Computed values

MACE-MPA-0 (machine-learned potential) run on CoAuGa2Al2 (R-3m) finished: formation energy = -0.31 eV per atom
DFT (PBE) run on stannite copper manganese tin selenide (I-42m) finished: formation energy = -0.33 eV per atom
DFT (PBE) run on CdSnSTe (R3m) finished: formation energy = -0.33 eV per atom
WC run on WReO6 (P4/mmm) (remark: doubtful: it includes the strain energy of another functional's geometry) finished: formation energy = -1.94 eV per atom
SCAN run on Pb2Sn8Se5Te5 (Cm) (remark: doubtful: it includes the strain energy of another functional's geometry) finished: formation energy = -0.34 eV per atom
DFT (PBEsol) run on Sr2HfSnO6 (Fm-3m) finished: formation energy = -2.85 eV per atom
MACE-MPA-0 (machine-learned potential) run on HfW2Ta3N6 (Pmm2) finished: formation energy = -0.79 eV per atom
RPBE run on ordered KCl0.5I0.5 (R-3m) finished: formation energy = -1.74 eV per atom
DFT (PBEsol) run on Ti4W3IrSi8 (Pm) finished: formation energy = -0.46 eV per atom
DFT (PBEsol) run on HfZrW2Si2 (P-62m) (remark: doubtful: it includes the strain energy of another functional's geometry) finished: formation energy = -0.57 eV per atom
rev-vdW-DF2 run on CuO (copper(II) oxide) (P63mc) finished: formation energy = -0.57 eV per atom [experiment: CuO (tenorite, C2/c): formation enthalpy -157.3 kJ/mol (298 K)]
rVV10 run on AlN (aluminium nitride) finished: formation energy = -1.54 eV per atom [experiment: formation enthalpy -318.6 kJ/mol (hexagonal)]
DFT (r2SCAN) run on Pb2ZrTiO6 (Amm2) finished: formation energy = -2.66 eV per atom
DFT (r2SCAN) run on ordered Sn0.5Si0.5C (R3m) (remark: doubtful: it includes the strain energy of another functional's geometry) finished: formation energy = 0.34 eV per atom
DFT-LDA run on HfPtSe4 (P21/m) finished: formation energy = -0.83 eV per atom
PBE+D3 run on Mg4Zn3O7 (C2/m), 43% unlike-species pairs, C2/m ordering (remark: doubtful: it includes the strain energy of another functional's geometry) finished: formation energy = -2.14 eV per atom
DFT (PBE) run on ordered Sr0.5Ba0.5H2 (P4/mmm) finished: formation energy = -0.50 eV per atom
TPSS run on AlSb (aluminium antimonide) finished: formation energy = -0.13 eV per atom [experiment: formation enthalpy -12.034 kcal/mol (298 K)]
DFT (PBE) run on BaCaLuAsO6 (P4/nmm) finished: formation energy = -2.58 eV per atom
DFT-LDA run on PbSnSe2Te (R3m) (remark: doubtful: it includes the strain energy of another functional's geometry) finished: formation energy = -0.29 eV per atom
DFT (PBEsol) run on K2SnGeO4 (C2) finished: formation energy = -1.65 eV per atom
DFT (PBEsol) run on Pt3Fe (P4/mmm) (remark: doubtful: it includes the strain energy of another functional's geometry) finished: formation energy = -0.18 eV per atom [experiment: Pt3Fe (Pm-3m): formation enthalpy -82.78 kJ/mol (high-temperature direct synthesis calorimetry)]
DFT (PBEsol) run on GeHf5N8 (Pm) finished: formation energy = -1.55 eV per atom
revPBE+D3 run on Cu2BiS3 (P21/c) (remark: doubtful: it includes the strain energy of another functional's geometry) finished: formation energy = -0.27 eV per atom